formula & space group & system & functional & remark & result & measured \\
\hline
Ni2Ag2In5Bi & P3m1 & -1.5% biaxial strain in the (0001) plane & GGA-PBEsol & doubtful & E_strain 3.097 meV/atom & - \\
Ta9Cu & Cmmm & - & GGA-PBEsol & - & electronic density of states near the Fermi level (within about 0.2 eV) 1.195 states/eV per atom & - \\
Nb2WS4Te2 & P3m1, no. 156 & - & rev-vdW-DF2 & - & electronic density of states near the Fermi level (within about 0.2 eV) 0.829 states/eV per atom & - \\
SrCu2GeSb2 & P-3m1, no. 164 & -2% biaxial strain in the (0001) plane & HSE & - & cell volume per atom 22.6 Å³/atom & - \\
Ni5Cu & P-6m2, no. 187 & -1.5% biaxial strain in the (0001) plane & vdW-DF2 & - & calculated band-gap energy 0.00 eV & - \\
MgHg5Te6 & P3m1, no. 156 & - & HSE & - & calculated lowest direct bandgap 0.247 eV & - \\
U2Rh2In & P4/mbm, no. 127 & - & MACE-MPA-0 (machine-learned potential) & - & cell volume per atom 20.7 Å³/atom & - \\
Ti7Ni6 & R-3m, no. 166 & -0.75% biaxial strain in the (0001) plane & r²SCAN+rVV10 & - & calculated band-gap energy 0.00 eV & - \\
CuZn2P2O8 & P-1 & -1.2% biaxial strain in the (100) plane & HSE & - & largest O–ligand distance in the first coordination shell 1.553 Å; lattice strain Δd/d0 of the (100) planes 0.786 % & - \\
GaS & I4/mmm, no. 139 & - & WC & - & cell volume per atom 17.5 Å³/atom & GaS (P63/mmc): volume 21.57 Å³/atom (diffraction) \\
C20H12Cl2N4O4 & Cc & - & rVV10 & - & direction-averaged hole mass mh (harmonic mean) 5.611 m_e & - \\
KGaPbS4 & I-4, no. 82 & on the lattice of KGaSnS4 & GGA-PBEsol & - & G_VRH 8.50 GPa; Young's modulus E in the Hill approximation 22.18 GPa; elastic constant C11 40.44 GPa; elastic constant C12 11.48 GPa; elastic constant C13 12.99 GPa & - \\
FeCu2 & P21/m, no. 11 & +1.5% shear strain between [100] and [010] & PBEsol+DMFT & not the ground state & highest long-lived on-site d-electron moment in the paramagnetic (PM) phase 2.217 μ_B; maximum short-time (τ = 0) d-shell moment 2.537 μ_B & - \\
CH3GeNO & Pnma & at 2 GPa & HSE06+D3 & - & cell volume per atom 11.4 Å³/atom & - \\
Pt2Ag & I4/mmm, no. 139 & - & vdW-DF-cx & - & calculated band-gap energy 0.00 eV & - \\
YAuSnS3 & Cmcm, no. 63 & - & PET-OMat-S (machine-learned potential) & - & cell volume per atom 25.0 Å³/atom & - \\